Calculations on K₂LiSb in #63 with HSE06 yield a heat of formation of -0.55 eV/atom.
With PBE, we obtain for Rb₄Pb₉ in #107 a heat of formation of -0.16 eV/atom.
Calculations on NaAsTeSe in #9 with r²SCAN yield a heat of formation of -0.57 eV/atom.
With r²SCAN, we obtain for LaNiRuP₂ in #119 a heat of formation of -1.05 eV/atom.
With r2SCAN+rVV10, we obtain for OsOBr in #13 a heat of formation of -0.22 eV/atom.
Calculations on NaFe₂O₄ in #10 with r2SCAN+U yield a heat of formation of -1.55 eV/atom.
Calculations on δ-cesium lead iodide in #62 with r2SCAN+rVV10 yield a heat of formation of -1.20 eV/atom. In experiments on CsPbI3 (Pnma), the formation enthalpy is -538.9 kJ/mol (solution calorimetry in DMSO).
Calculations on Fe₅CoSn₂ in #38 with PBE yield a heat of formation of 0.06 eV/atom.